Calculated properties

At the DFT (LDA) level, Hf3ZrS8 (space group #12) (ε_[001] = +1.6%, uniaxial) shows a calculated smallest valence-to-conduction band gap at the same k-point of 0.610 eV. At the r²SCAN+D3(BJ)-ATM level, SnSSe (space group #10) (ε_[001] = +3%, uniaxial) shows a calculated smallest valence-to-conduction band gap at the same k-point of 1.460 eV. According to HSE06@PBE, WMoTe4 (space group #187) ((0001) in-plane biaxial strain of +1%) has a calculated smallest valence-to-conduction band gap at the same k-point of 1.307 eV. According to HSE06@PBE, SnZrO3 (space group #221) has a calculated smallest valence-to-conduction band gap at the same k-point of 2.738 eV. At the PW91 level, a sheet of Ge2SbAlS5 (+0.8% biaxial strain in its plane) shows a calculated smallest valence-to-conduction band gap at the same k-point of 0.791 eV. According to DFT-PBEsol, Pb3ZrSn2O9 (space group #38) has a calculated smallest valence-to-conduction band gap at the same k-point of 2.663 eV. At the HSE06@PBE level, Al4P3N (space group P-43m) shows a calculated smallest valence-to-conduction band gap at the same k-point of 1.391 eV. At the optB88-vdW level, MgZnO2 (space group #166) shows a calculated smallest valence-to-conduction band gap at the same k-point of 2.881 eV. As measured, MgZnO2 (alloy, P63mc) has a band gap of 4.5 eV (film). According to PW91, Pb2ZrHfO6 (space group #160) (ε_[0001] = +1.6%, uniaxial) has a calculated smallest valence-to-conduction band gap at the same k-point of 3.131 eV. According to GFN1-xTB (tight binding), Ge3Si5 (space group P3m1) (-0.5% biaxial strain in the (0001) plane) has a calculated smallest valence-to-conduction band gap at the same k-point of 0.829 eV. At the HSE06@PBE level, Ga3Al3P5As (space group #25) (ε_[100] = +0.5%, uniaxial) shows a calculated smallest valence-to-conduction band gap at the same k-point of 2.209 eV. According to HSE06@PBE, In2GaAlS6 (space group #187) (under 1 GPa) has a calculated smallest valence-to-conduction band gap at the same k-point of 1.396 eV. At the PBE0@PBE level, akimotoite (MgSiO3) shows a calculated smallest valence-to-conduction band gap at the same k-point of 8.701 eV. As measured, MgSiO3 (enstatite, Pbca) has a band gap of 8.8 eV (300 K, normal-incidence specular reflectance). At the PBE0 level, RbBa2PCl2 (space group P-6m2) shows a calculated smallest valence-to-conduction band gap at the same k-point of 2.636 eV. At the HSE06@PBE level, SnSiO4 (space group #109) shows a calculated smallest valence-to-conduction band gap at the same k-point of 3.958 eV. At the DFT (LDA) level, InGaS2 (space group #160) shows a calculated smallest valence-to-conduction band gap at the same k-point of 0.902 eV. At the GFN1-xTB (tight binding) level, Ge2Si3 (space group Cm) shows a calculated smallest valence-to-conduction band gap at the same k-point of 0.687 eV. At the LDA (VWN) level, Cu2InAlO4 (space group P-3m1) (on the lattice of Cu2GaAlO4) shows a calculated smallest valence-to-conduction band gap at the same k-point of 1.619 eV. At the DFT-PBEsol level, MgSnGe2N4 (space group #8) (under 20 GPa) shows a calculated smallest valence-to-conduction band gap at the same k-point of 1.437 eV. According to mBJ, CsAgP2S6 (space group Imm2) has a calculated smallest valence-to-conduction band gap at the same k-point of 1.664 eV. According to PBE+D3(BJ), CdZnS2 (space group #115) ((001) biaxial strain, ε∥ = +2.25%, ε⊥ = 0) has a calculated smallest valence-to-conduction band gap at the same k-point of 1.411 eV. At the GW (G0W0@LDA) level, zinc-blende GaN (space group F-43m) (+3% biaxial strain in the (001) plane, other dimensions held) shows a calculated smallest valence-to-conduction band gap at the same k-point of 2.437 eV. As measured, unstrained GaN (zincblende, F-43m) has a band gap of 3.23 eV (direct, modulated photoreflectance). According to hybrid DFT (HSE06), Mo2SSe2Te (space group #156) (+6.75% shear deformation between [11-20] and [0001]) has a calculated smallest valence-to-conduction band gap at the same k-point of 1.184 eV. According to GW (G0W0@PBE), rutile MgF2 (space group P42/mnm) (at 5 GPa) has a calculated smallest valence-to-conduction band gap at the same k-point of 11.78 eV. As measured, MgF2 (P42/mnm) at ambient pressure has a band gap of 12.2 eV. At the HSE06@PBE level, a free-standing 2D crystal of InGaSe2 (in-plane εxx = εyy = +2%) shows a calculated smallest valence-to-conduction band gap at the same k-point of 2.243 eV. At the HSEsol level, K2O6BrCl (space group #160) (ε_[1-100] = +3.6%, uniaxial) shows a calculated smallest valence-to-conduction band gap at the same k-point of 5.843 eV. At the rVV10 level, WMoS4 (space group P-6m2) shows a calculated smallest valence-to-conduction band gap at the same k-point of 1.389 eV. When WMoS4 (alloy, P63/mmc) is measured, the smallest direct gap is 1.85 eV (photoluminescence). According to hybrid DFT (HSE06), Na2SrV4O12 (space group #125) has a calculated smallest valence-to-conduction band gap at the same k-point of 4.484 eV. At the AM05 level, BaSrHf2O6 (space group #123) (ε_[001] = +2%, uniaxial) shows a calculated smallest valence-to-conduction band gap at the same k-point of 3.786 eV. At the GW (G0W0@PBE) level, Na2HfMoO6 (space group #146) shows a calculated smallest valence-to-conduction band gap at the same k-point of 3.058 eV. At the HSE06@PBE level, TaNbO5 (space group #26) ((010) in-plane biaxial strain of +1.2%) shows a calculated smallest valence-to-conduction band gap at the same k-point of 4.546 eV. At the DFT-PBEsol level, Sc2InGaSe6 (space group #146) shows a calculated smallest valence-to-conduction band gap at the same k-point of 0.404 eV.